Ag₂IPbSb (space group P3m1); HSE06@PBE; computed band gap: 0.9 eV
tausonite (O₃SrTi); GW (G0W0 from PBE); computed band gap: 3.4 eV; vs measured: band gap = 3.2 eV (298 K)
MnP-type NiSi (space group Pnma), +1% uniaxial strain along [010], other dimensions held; GGA-PBE; computed band gap: 0.0 eV; vs measured: unstrained NiSi (Pnma): band gap = 0 eV (a metal, no gap)
BiIn₃Se₂Te₄, 2D sheet; HSE; computed band gap: 1.2 eV
ordered CdSe₀.₅Te₀.₅ (space group Cm); GGA-PBEsol; computed band gap: 0.0 eV
ordered MoGe₀.₅Si₁.₅ (space group Amm2), +1.6% uniaxial strain along [100]; GGA-PBE; computed band gap: 0.0 eV
B₃InP₄ (space group P4̄m2); GFN1-xTB (tight binding); computed band gap: 0.0 eV
C₆Si₅Sn (space group P3m1), -2.4% biaxial strain in the (0001) plane; HSE06@PBE; computed band gap: 1.5 eV
Ga₂Ge₂Te₅ (space group P3̄m1); HSE03; computed band gap: 0.0 eV
Ba₂O₆TiZr (space group Amm2); HSE; computed band gap: 4.3 eV; vs measured: Ba2O6TiZr (alloy, Pm-3m): band gap = 3.3 eV (diffuse reflectance)
antiperovskite ClNa₃O, +2% biaxial strain in the (111) plane; HSE06@PBE; computed band gap: 3.5 eV
mullite-type Al₄Bi₂O₉, +6.75% shear strain between [001] and [010]; HSE06@PBE; computed band gap: 4.0 eV
fluorite-type Cl₂Sr (space group Fm3̄m); HSE06@PBE; computed band gap: 6.5 eV; vs measured: band gap = 7.5 eV
ordered Cd₀.₅Zn₀.₅F₂ (space group Cmmm); PBE+U; computed band gap: 3.4 eV
LaYPt4Ga4 (space group P4mm), +2% biaxial strain in the (001) plane, other dimensions held; r²SCAN; computed band gap: 0.0 eV
zinc-blende SiGe (space group F-43m), at 1 GPa; GW (G0W0 from PBEsol); computed band gap: 1.0 eV; vs measured: Si0.5Ge0.5 (alloy, amorphous): optical gap = 1.45 eV (film, hydrogenated a-Si,Ge:H, about 50 at.% Ge, glow discharge, Tauc plot)